crystal & symmetry & experimental value & functional & result \\
\hline
Al$_2$BaGe$_2$ & P$\bar{3}$m1, #164 & Al2BaGe2 (I4/mmm): volume = 23.56 Å³/atom (diffraction) & r2SCAN meta-GGA & cell volume per atom 24.8 Å³ per atom \\
ZrGeO$_4$ & I4$_1$/a, #88 & bulk modulus = 238 GPa (high-pressure angle-dispersive powder X-ray diffraction) & r2SCAN meta-GGA & B$_0$ 228 GPa \\